Within PBEsol, the (010) BaPd$_2$SbBi surface (Pmm2, No. 25) (7.3 Å thick film) is found to have a work function Φ of 3.48 eV.

The point defect La$_\text{Ba}$ in orthorhombic BaCl$_2$ (12.5% La doping) was studied in PBEsol, where its total magnetic moment per cell equals 0.999 Bohr magnetons and its largest on-site spin moment equals 0.220 Bohr magnetons.

When ZnSnP2 (I-42d) is measured, the formation enthalpy is -86.6 kJ/mol. chalcopyrite ZnSnP$_2$ was studied in optB86b-vdW (remark: doubtful: it includes the strain energy of another functional's geometry), where its E$_{form}$ equals -0.19 eV per atom.

Within PBE, the (110) B2 RhAl surface (Pm-3m, No. 221) (17.0 Å thick film) is found to have a theoretical band gap of 0.00 eV.

An isolated sheet of ordered Ge$_{0.5}$Sn$_{0.5}$I$_2$ was studied in rSCAN, where its E$_{vac}$ − E$_{CBM}$ equals 3.97 eV.

The point defect V$_\text{As}^{×}$ (site 4 of 6) in ordered Ga$_{0.5}$Al$_{0.5}$As (P3m1, No. 156) (48-atom supercell, elemental reference states) was studied in PBE (remark: doubtful: it includes the strain energy of another functional's geometry), where its formation energy E$_f$ equals 3.41 eV.

Within PBE, the (11-20) ordered AlP$_{0.2}$As$_{0.8}$ surface (R3m, No. 160) (8.0 Å thick film) is found to have an E$_{vac}$ − E$_{CBM}$ of 4.23 eV.

Within PBE, W$_3$Mo$_2$Ge$_4$Si$_6$ (I4mm, No. 107) is found to have a mean density of states in a window of roughly ±0.4 eV centred on E$_F$ of 0.202 states/eV per atom.

The point defect Ga$_\text{In}$ in CuInSe$_2$ (R3m, No. 160) (1 out of 7) was studied in PBEsol, where its mean density of states in a window of roughly ±0.4 eV centred on E$_F$ equals 0.155 states/eV per atom.

As measured, InAs (F-43m) has an electron affinity of 4.9 eV. Within r2SCAN, the (10-10) WZ InAs surface (3.7 Å thick film) is found to have an E$_{vac}$ − E$_{CBM}$ of 3.56 eV.

NbTi$_3$O$_8$ (P2/m, No. 10) was studied in PBEsol (remark: doubtful), where its mean density of states in a window of roughly ±0.4 eV centred on E$_F$ equals 0.324 states/eV per atom.

Within PBEsol, RuPt3 (Imm2) is found to have an average distance from Pt to its 12 nearest neighbors of 2.749 Å.